First-principles data

PbI2, sheet by PET-OMAD-S (machine-learned potential) → mean in-plane Young's modulus of the sheet 10.23 N/m
MgAgCu [Imma, #74] by PET-OMAD-S (machine-learned potential) → shear modulus (Hill average) 35.79 GPa, Young's modulus (Hill average) 94.56 GPa
rhombohedral bismuth ferrite, (0001)-plane biaxial strain: +3.6% by DFT (PBEsol) (remark: doubtful) → energy relative to the unstrained cell 27.72 meV/atom
Al2SSe2 [P3m1, #156], external pressure of 3 GPa by HSE06 hybrid DFT → theoretical band gap 0.96 eV
SnGeSb4S8 [Cm] by PET-OMAD-S (machine-learned potential) → lowest optical phonon at the zone centre (negative if imaginary) -130.6 cm⁻¹
antifluorite magnesium germanide, lattice parameters set to Mg2Si values by DFT (PBEsol) (remark: doubtful: the gap is so narrow that the bands may be crossed or inverted) → theoretical smallest direct gap 1.146 eV; vs observed: unstrained Mg2Ge (fluorite, Fm-3m): smallest direct gap 1.6 eV (Γ15 to Γ1 transition, from optical spectra)
Li2AgSb [Cmcm] by DFT (PBE) → lattice constant a 8.091 Å, lattice constant b 7.387 Å, lattice constant c 5.544 Å, density 4.881 g/cm³, mean distance to the nearest neighbour 2.786 Å, shortest distance from Sb to its first shell of neighbours 2.736 Å
BaNi2Al9 [P6/mmm] by DFT (PBE) → largest spin moment on one atom 0.000 μB
GaS [I4/mcm], at 2 GPa by r2SCAN meta-GGA → volume 20.1 Å³/atom; vs observed: GaS (P63/mmc) at ambient pressure: volume 21.57 Å³/atom (diffraction)
CsGeI2Br [Pmmm, #47], (001)-plane biaxial strain: -1% by DFT (PBE) → lowest optical phonon at the zone centre (negative if imaginary) -106.9 cm⁻¹
ilmenite-type MgGeO3 [R-3] by DFT-LDA → mean electron mass 0.35 m_e
dhcp aluminum [P6_3/mmc, #194], +3% biaxial strain parallel to (0001), zero out-of-plane strain by MEAM (force field) → lowest optical phonon at the zone centre (negative if imaginary) 90.35 cm⁻¹
In2GaAl2Sb5 [Cm], -4.5% biaxial strain in the (001) plane by optB88-vdW → theoretical smallest direct gap 0.303 eV
GaIn2As3 [P3m1, #156] by PBEsol+D3(BJ) → volume 25.7 Å³/atom
TiNb2TaC4 [P2/m, #10], +3% strain applied along the [100] axis by r2SCAN meta-GGA → volume 11.2 Å³/atom
CaAl2PbO6 [P4/mmm, #123] by DFT (PBE) (remark: doubtful: the average over energy may be far from the value at the Fermi level itself, and can even change the other way) → density of states within about 0.2 eV of the Fermi level 0.719 states/eV per atom
InGaAlN3 [Cmc2_1, #36], (010)-plane biaxial strain: +1.5% by DFT (PBEsol) → lattice constant a 3.306 Å, lattice constant b 16.89 Å, lattice constant c 5.387 Å, density 5.599 g/cm³, mean distance to the nearest neighbour 1.947 Å, shortest distance from In to its first shell of neighbours 2.122 Å
YScAl2N4 [Pmm2, #25], (001)-plane biaxial strain: -3% by DFT-LDA → hole mass (harmonic mean over directions) 0.425 m_e
WTe2 (tungsten ditelluride), 2D sheet by r2SCAN meta-GGA → electron affinity 3.74 eV
LiScS2 [R-3m, #166], (0001)-plane biaxial strain: -3% by HSE06 hybrid DFT → theoretical band gap 2.06 eV
H4NiO2BrCl [Cm, #8] by DFT (PBE) → volume 13.7 Å³/atom
CuGaW2O8 [P2, #3], strained +2.25% in shear between [001] and [010] by GW (G₀W₀@PBE) → theoretical smallest direct gap 0.900 eV
Ga3PAs2 [P3m1, #156], -1% strain applied along the [1-100] axis by optB88-vdW → theoretical band gap 0.78 eV
MgSc2GeO6 [P2_1/c, #14] by HSE06 hybrid DFT → theoretical band gap 6.31 eV
Al5NP3As [Cm, #8] by DFT (PBE) → hole mass (harmonic mean over directions) 0.402 m_e
Ta2O5 (tantala) [C2/m, #12], (001)-plane biaxial strain: -0.5% by DFT-LDA → mean electron mass 0.43 m_e
Zr2TaNbSi4 [P2/m, #10] by r2SCAN meta-GGA → shortest distance from Si to its first shell of neighbours 2.581 Å, longest distance from Si to its first shell of neighbours 2.683 Å
VSiC2 [P63mc] by PET-MAD-S 1.6 (machine-learned potential) → shear modulus (Hill average) 105.6 GPa, Young's modulus (Hill average) 272.5 GPa, elastic constant C11 386.1 GPa, elastic constant C12 123.2 GPa, elastic constant C13 135.6 GPa, elastic constant C33 391.2 GPa
FeSe (iron(II) selenide) [P4/nmm, #129], lattice parameters set to FeS values by revTPSS → density of states within about 0.2 eV of the Fermi level 0.823 states/eV per atom, mean Fermi velocity 2.370 10⁵ m/s
Ta2TiC3 [Immm, #71] by PET-OMAD-S (machine-learned potential) → energy of formation -0.84 eV/atom
TaNbCN [P-6] by rev-vdW-DF2 → theoretical band gap 0.00 eV
MoGa2B2 [Imm2, #44] by DFT (PBEsol) → volume 12.3 Å³/atom